{"formula": "GdO4V", "sg": "I41/amd, #141", "observed": "volume = 13.86 Å³/atom (293 K, diffraction)", "xc": "PBEsol", "V/N [Å^3/atom]": 13.5}